formula	symmetry	system	method	remark	theoretical direct band gap [eV]	observed
AlGaO₃	Pmn2₁	(100) slab, 7.7 Å thin film	PBE	doubtful: the cells may differ in a second way, such as a distortion that only some of them made, so their differences needn't come from the stated change	2.566	AlGaO3 (alloy, R-3c): band gap 6.45 eV (film, XPS energy-loss onset)
demicheleite-(I) (BiIS)	-	-	LAK	-	2.401	smallest direct gap 1.63 eV (room-temperature photoluminescence peak)
Ge₂N₂O	Cmc2₁	(010) slab, 8.8 Å thin film	HSE06	-	2.945	-
ZnO	F-43m	(110) surface, 11.3 Å film	LDA	-	1.073	bulk ZnO (zinc blende, F-43m): band gap 3.27 eV
GaIn₂P₃	Imm2	-	GLLB-SC	-	1.771	-
alpha-PbO2-type O₂Ti	-	(001) slab, 9.8 Å thin film	WC	-	2.530	bulk O2Ti (anatase, I41/amd): smallest direct gap 3.5 eV
GaInO₃	R3c	(112̄0) slab, 10.5 Å thin film	PBEsol	-	1.422	bulk GaInO3 (β-Ga2O3 type, C2/m): band gap 3.3 eV (approximate)
Sr2MgB2O6	C2/m	-	HSE06@PBE	-	6.379	optical gap 7.21 eV (single crystal, UV cut-off edge in transmission)
GeSiO4	Cmmm	(100) surface, 6.1 Å film	PBE+D3(BJ)	-	3.136	-
TiSiO4	Cmmm	(010) surface, 6.3 Å film	PBEsol	-	1.456	-
AsGaInSb	Pmm2	(100) slab, 19.7 Å thin film	LDA	doubtful: the gap is so narrow that the bands may be crossed or inverted	0.077	-
CaYAsS	P4/mmm	(110) surface, 5.7 Å film	revPBE	-	0.753	-
beta-CuI	P6₃mc	-	HSE06	-	2.733	CuI (F-43m): band gap 2.95 eV
AgBrClCu	P3m1	-	LDA	-	0.271	-
NaO₄Re	I4₁/a	(001) slab, 5.8 Å thin film	HSE06@PBE	-	5.413	-
Al₂CTe	R3m	(112̄0) slab, 11.0 Å thin film	HSE06@PBE	-	1.351	-
BeS₂SeZn₂	Imm2	-	revPBE+D3(BJ)	-	2.716	-
Al₃As₂Bi	I4̄m2	(100) slab, 4.2 Å thin film	PBE	-	1.109	-
CaCl₂	Fm3̄m	(110) slab, 9.4 Å thin film	revPBE	-	4.818	bulk CaCl2 (Pnnm): band gap 10.5 eV (single crystal, XPS and quantum yield)
SSeSn	P3m1	free-standing 2D crystal, 4-layer	PBE+D3	-	1.087	-
Ca₂ClN	P3̄m1	-	PBEsol	-	2.285	-
wurtzite BN	-	(112̄0) slab, 3.8 Å thin film	HSE06@PBE	-	4.168	BN (hexagonal (layered), P63/mmc): smallest direct gap 6.42 eV (film, 300 K, photocurrent excitation spectroscopy)
SnPb2Mg3Se6	C2/m	(010) surface, 12.4 Å film	PBE	-	0.857	-
berndtite (S₂Sn)	P3̄m1	free-standing 2D crystal, 3-layer	r2SCAN+D3(BJ)	-	2.046	bulk S2Sn (CdI2 type, P-3m1): smallest direct gap 2.88 eV (single crystal, forbidden direct transitions, optical absorption)